First-principles data

triclinic AgSb₂F₁₂ (No. 2) | HSE06+D3(BJ) | volume 15 Å³ per atom; vs lab value: volume = 14.65 Å³/atom (diffraction)